Simulation summary

* CsMnAu4Zn3 (space group Cm): r2SCAN volume 21.9 Å³/atom
* tetragonal ReMoB (space group P4/mbm, #127): r2SCAN volume 11.8 Å³/atom
* orthorhombic Be2IrRu2La (space group Cmmm, #65): r2SCAN volume 15.1 Å³/atom
* orthorhombic AlNaS2 (space group Pna21, #33): r²SCANh volume 22.8 Å³/atom
* BiSnBr2 (space group P21/m): r²SCAN+rVV10 volume 33.7 Å³/atom
* monoclinic PdEuKO3 (space group C2/m, #12): r2SCAN volume 15.2 Å³/atom; vs expt.: volume = 15.13 Å³/atom (294 K, diffraction)
* CsAgF4 (space group C2/m): r2SCAN volume 22.3 Å³/atom
* AgBiSeCl2 (space group Cmcm): r²SCAN+rVV10 volume 25.0 Å³/atom
* AlO(OH) (space group Pmn21): PBE0 volume 7.0 Å³/atom; vs expt.: volume = 7.05 Å³/atom (diffraction)
* monoclinic BiCs2SbSe4 (space group P21, #4): r²SCAN+rVV10 volume 35.8 Å³/atom
* monoclinic GaLi5S4 (space group P21/m, #11): r2SCAN volume 16.8 Å³/atom
* tetragonal ThNF (space group P4/nmm, #129): r2SCAN volume 16.4 Å³/atom
* orthorhombic CuMn3KP3 (space group Pmm2, #25): r2SCAN volume 19.0 Å³/atom
* CsTcO(OH)F2 (space group Pnma): r2SCAN volume 14.2 Å³/atom
* monoclinic VMnO4 (space group C2/c, #15): r²SCAN+U volume 12.2 Å³/atom
* rhombohedral Bi3Zn4Na (space group R-3m, #166): r2SCAN volume 26.4 Å³/atom
* alpha-UO3 (space group P-3m1, #164): r²SCAN+rVV10 volume 12.7 Å³/atom; vs expt.: UO3 (Pm-3m): volume = 17.82 Å³/atom (diffraction)
* tetragonal AlAgCs2F6 (space group P4/mmm, #123): r2SCAN volume 17.2 Å³/atom
* 3R-MoTe2: r²SCAN+rVV10 volume 25.8 Å³/atom; vs expt.: MoTe2 (P63/mmc): volume = 24.96 Å³/atom (diffraction)
* hexagonal SnHgSr (space group P63mc, #186): r2SCAN volume 29.3 Å³/atom
* triclinic Rh2Ni4Hf5As6 (space group P1, #1): r2SCAN volume 17.7 Å³/atom
* monoclinic ScCu3S3 (space group C2/m, #12): r2SCAN volume 17.1 Å³/atom
* rhombohedral AcRa2SbO6 (space group R3, #146): r²SCANh volume 18.4 Å³/atom
* tetragonal Ti2LaCa2N5 (space group I4/mmm, #139): r2SCAN volume 14.5 Å³/atom